Calculated properties

LaKSeTe (R3m), lattice parameters set to LaTlSeTe values; PBEsol; G_Hill: 19.18 GPa; Hill Young's modulus EH: 48.64 GPa; elastic stiffness constant C11: 66.65 GPa; elastic stiffness constant C12: 21.20 GPa; elastic stiffness constant C13: 23.76 GPa
Os2Sb2TeS (P-1), ε_[010] = -2.4%, uniaxial; HSEsol; calculated band-gap energy: 1.28 eV
Au2AlGaSe4 (I-4); LDA (remark: doubtful: it includes the strain energy of another functional's geometry); E_f: -0.28 eV/atom
Ba4SbAsBr2 (I-4m2), lattice parameters set to Sr4SbAsBr2 values; PBEsol; elastic stiffness constant C44: 6.41 GPa; Poisson's ratio νH in the Hill approximation: 0.330
LiF2H (R-3m); r2SCAN+rVV10; E_f: -2.51 eV/atom [lab value: formation enthalpy -225.22 kcal/mol (298 K)]
Mn6Bi2P (P-62m); r2SCAN; cell volume per atom: 17.5 Å3/atom
HfV2SnS8 (P2/m); BEEF-vdW (remark: doubtful: it relaxed to a cell whose proportions differ from the given one's by over 8%); electronic density of states near the Fermi level (within about 0.4 eV): 0.516 states/eV per atom; spin polarization near EF: 77.47 %; max. atomic spin moment ms: 1.132 Bohr magnetons
NaZrPO5 (C2/c), biaxially strained by +2.4% in the (001) plane; DD-r2SCANH; calculated band-gap energy: 7.44 eV
MoB-type WB, (110) in-plane biaxial strain of +1%, no out-of-plane cell relaxation; MS1; electronic density of states near the Fermi level (within about 0.2 eV): 0.301 states/eV per atom
Y6Sb5S (C2/m); PBEsol; E_f: -1.35 eV/atom
Co2NiIr2Al5 (P-1), ordered C2/m structure; SOGGA11; electronic density of states near the Fermi level (within about 0.4 eV): 0.462 states/eV per atom; spin polarization near EF: 2.34 %; max. atomic spin moment ms: 0.382 Bohr magnetons
Ta6CrMo5 (Immm), +1.5% biaxial strain in the (010) plane; HSE06; cell volume per atom: 16.5 Å3/atom
InS (F-43m), at 1.5 GPa; HSE06; cell volume per atom: 29.4 Å3/atom [lab value: InS (Pnnm) at ambient pressure: volume 23.29 Å³/atom (diffraction)]
CuTi2Sb3 (P-4m2), lattice parameters set to CuTa2Sb3 values; HSE06; elastic stiffness constant C33: 174.2 GPa; elastic stiffness constant C44: 47.09 GPa; Poisson's ratio νH in the Hill approximation: 0.264; polycrystalline longitudinal sound velocity: 4.951 km s⁻¹; speed of sound (shear waves, polycrystal): 2.805 km s⁻¹; Debye temperature ΘD from the average sound velocity: 344.9 K
FeCo3Au3 (R3m); MACE-MPA-0 (machine-learned potential); compression modulus: 152 GPa
Sc6Bi2SbTe3 (C2/m), -1.5% biaxial strain in the (001) plane; PET-MAD-S 1.6 (machine-learned potential); strain-induced change in total energy: 3.358 meV atom⁻¹; mean in-plane normal stress in the tension-positive convention: -1.382 GPa